compound, space group, case, experimental value, method, result
high-pressure clinoenstatite (MgSiO3), C2/c, -1% biaxial strain in the (100) plane, "unstrained MgSiO3 (enstatite, Pbca): density = 3.209 g/cm³ (298 K, specific gravity)", DFT-r2SCAN, a 9.395 Å; b-axis lattice constant 8.711 Å; lattice parameter c 4.937 Å; mass density 3.370 g/cc; mean distance to the closest neighbouring atom 1.695 Å; shortest bond length from Mg to its first coordination sphere 1.994 Å
trigonal W₂TaS₂Se₄, P3m1, -, -, r2SCAN+rVV10, cell volume per atom 20.3 Å³/atom
tetragonal AuAgCo₄Zr₆, I4/mmm, -, -, DFT-HSE06, cell volume per atom 17.1 Å³/atom
orthorhombic AlLaMgO₄, Aem2, -, -, DFT-PBEsol, calculated band gap E_g 2.54 eV
tetragonal BiTi₂Ta₂Sb, I4mm, -, -, PBEsol+DMFT, maximum dynamically screened moment of a d shell in the paramagnetic state 0.124 μB; largest instantaneous d-shell magnetic moment 1.595 μB; effective mass enhancement 1.107
tetragonal AuPdTi, I4mm, -3% [110] uniaxial strain, -, DFT-PBEsol, cell volume per atom 15.5 Å³/atom
La8Cu2Ag, C2/m, "-2.4% biaxial strain in the (010) plane, other dimensions held", -, DFT-PBEsol, DOS near E_F (about ±0.4 eV) 1.061 states/eV per atom; total energy per atom referenced to zero strain 9.489 meV atom⁻¹; average of the two in-plane principal stresses (tension taken as positive) -2.288 GPa
orthorhombic Ag₄Pd₃Mn, Immm, -, -, DFT-r2SCAN, E_f -0.18 eV per atom
trigonal Zn₂Rh₃Sb, P3̄m1, -0.8% [112̄0] uniaxial strain, -, LAK, calculated band gap E_g 0.00 eV
tetragonal Pt₂NbIn, P4/mmm, -, -, DFT-PBEsol, DOS near E_F (about ±0.2 eV) 0.690 states/eV per atom
monoclinic V₂Cu₂Se₃S₃, Pm, -, -, DFT-r2SCAN, E_f -0.57 eV per atom
trigonal TiP₂O₆F₂, P3̄, under an applied pressure of 0.5 GPa, -, r2SCAN+D3(BJ), cell volume per atom 12.5 Å³/atom
monoclinic hexaindium heptasulfide (In₆S₇), P2₁/m, +0.8% [010] uniaxial strain, unstrained In6S7 (P21/m): volume = 22.86 Å³/atom (diffraction), DFT-PBEsol, cell volume per atom 22.6 Å³/atom
Sc4PtAu2Ga, R-3m, -, -, DFT-PBEsol, stiffness matrix element C33 196.5 GPa; stiffness matrix element C44 36.12 GPa; Hill-averaged Poisson ratio 0.344; longitudinal sound velocity v_l (polycrystalline) 4.217 km/s; S-wave velocity of the polycrystalline material 2.057 km/s; Debye temperature Θ_D from the average sound velocity 260.7 K
ErZrCo2, Fm-3m, -, -, DFT-PBEsol, E_f -0.19 eV per atom
LaFe12, I4/mmm, -, -, PET-OMat-S (machine-learned potential), frequency of the lowest Γ-point optical mode (negative values denote imaginary frequencies) 119.9 1/cm